Q: What does PBEsol give for Ba3SrN4Cl2 (space group P1) (remark: without LO-TO splitting)?
A: The highest optical phonon frequency at Γ is 1310 cm⁻¹.

Task: estimate the MS-B86bl result for tetragonal SrCa<sub>3</sub>Hg<sub>2</sub>Ge<sub>2</sub> (space group P-4m2).
Answer: volume per atom 27.2 A^3/atom

Task: estimate the r2SCAN result for triclinic CuAgAl<sub>2</sub>Se<sub>2</sub>Te<sub>2</sub> (space group P1).
Answer: reciprocal of the direction-averaged inverse hole effective mass 0.380 m_e, highest Γ-point phonon frequency of the simulation cell 350.8 cm⁻¹ and mixing energy relative to CuAlSeTe and AgAlSeTe in the Cc structure 8.963 meV atom⁻¹

Task: estimate the mBEEF result for tetragonal PdAuIn<sub>4</sub> (space group P4/mmm).
Answer: volume per atom 22.3 A^3/atom

Q: What does r2SCAN give for tetragonal TaW<sub>4</sub> (space group I4/mmm)?
A: The heat of formation is -0.08 eV per atom.

Task: estimate the SOGGA result for trigonal PbGe<sub>8</sub>Si<sub>3</sub> (space group P3m1).
Answer: frequency of the lowest Γ-point optical mode (negative values denote imaginary frequencies) 20.39 cm⁻¹

Task: estimate the HSE06 result for trigonal SrZn<sub>2</sub>Bi<sub>2</sub> (space group P-3m1).
Answer: frequency of the lowest Γ-point optical mode (negative values denote imaginary frequencies) 31.89 cm⁻¹

Q: What does r2SCAN give for tetragonal Ag<sub>2</sub>HgSiS<sub>4</sub> (space group I-42m)?
A: The heat of formation is -0.43 eV per atom.

Q: What does r2SCAN+D3(BJ) give for monoclinic Cd<sub>2</sub>Zn<sub>2</sub>SeS<sub>3</sub> (space group C2) (remark: doubtful: it includes the strain energy of another functional's geometry)?
A: The heat of formation is -0.89 eV per atom.

Task: estimate the EAM (force field) result for tetragonal ZrTiAg (space group P4/nmm).
Answer: polycrystalline shear modulus in the Voigt-Reuss-Hill approximation 27.07 GPa, Hill-averaged Young's modulus 74.55 GPa, elastic constant C<sub>11</sub> 140.2 GPa, elastic constant C<sub>12</sub> 66.21 GPa, elastic constant C<sub>13</sub> 97.38 GPa and elastic constant C<sub>33</sub> 108.0 GPa

Task: estimate the AFQMC result for monoclinic CuBOSe (space group Cc).
Answer: cohesive energy per atom 4.651 eV per atom

Q: What does PBEsol give for VSb2 (space group I4/mcm) (-3% biaxial strain in the (110) plane) (remark: without LO-TO splitting)?
A: The highest optical phonon frequency at Γ is 283 cm⁻¹.

Q: What does HSE06+BSE give for InGaO3 (space group R3c) (+1.5% biaxial strain in the (0001) plane)?
A: The n(589 nm) with excitonic effects is 2.143.

Q: What does PBEsol give for In2GaSbAs2 (space group I-4m2)?
A: The volume per atom is 28.3 A^3/atom.

Q: What does PET-OMAD-S (machine-learned potential) give for AgInSe2 (space group R-3m) (-0.75% uniaxial strain along [1-100])?
A: The volume per atom is 21.6 A^3/atom.
In experiments on unstrained AgInSe2 (I-42d), the volume is 27.00 Å³/atom (diffraction).

Q: What does r2SCAN give for monoclinic Cs<sub>2</sub>SiGeH<sub>6</sub> (space group Pm)?
A: The frequency of the lowest Γ-point optical mode (negative values denote imaginary frequencies) is 38.34 cm⁻¹, the ⟨ε<sub>∞</sub>⟩ is 3.198 and the orientationally averaged refractive index in the long-wavelength limit is 1.788.

Q: What does LDA give for AlB2-type CrB<sub>2</sub>?
A: The net magnetization is 0.27 μ_B/atom.

Q: What does SevenNet-l3i5 (machine-learned potential) give for orthorhombic LiHfNO (space group Pmmn)?
A: The frequency of the lowest Γ-point optical mode (negative values denote imaginary frequencies) is 77.66 cm⁻¹.

Task: estimate the HSE06 result for monoclinic NaLi<sub>3</sub>Be<sub>2</sub>S<sub>4</sub> (space group Cm) (at 2 gigapascals).
Answer: longest center-to-vertex distance in the S coordination polyhedron 2.134 Å and ΔV/V<sub>0</sub> -4.013 %

Task: estimate the PBEsol result for monoclinic Lu<sub>3</sub>GaSiGe<sub>3</sub>O<sub>14</sub> (space group C2/m).
Answer: polycrystalline shear wave velocity 3.707 km s⁻¹ and Debye temperature from elastic wave velocities 567.2 K

Task: estimate the PBEsol result for orthorhombic Al<sub>2</sub>In<sub>2</sub>PAsSb<sub>2</sub> (space group Fmm2).
Answer: bulk modulus B<sub>0</sub> 57 GPa

Q: What does PET-OMat-S (machine-learned potential) give for rhombohedral Mg<sub>2</sub>Zn<sub>5</sub>Te<sub>7</sub> (space group R3m)?
A: The heat of formation is -0.58 eV per atom.

Task: estimate the LDA result for orthorhombic AlGe (space group Cmc2<sub>1</sub>).
Answer: electronic density of states near the Fermi level (within about 0.2 eV) 0.161 states/eV per atom and mean magnitude of the group velocity on the Fermi surface 10.51 10⁵ m/s

Task: estimate the PBEsol result for orthorhombic Si<sub>2</sub>Ge<sub>3</sub>C (space group Imm2) (strained +0.75% in shear between [010] and [100]) (remark: without LO-TO splitting).
Answer: highest optical phonon frequency at Γ 644 cm⁻¹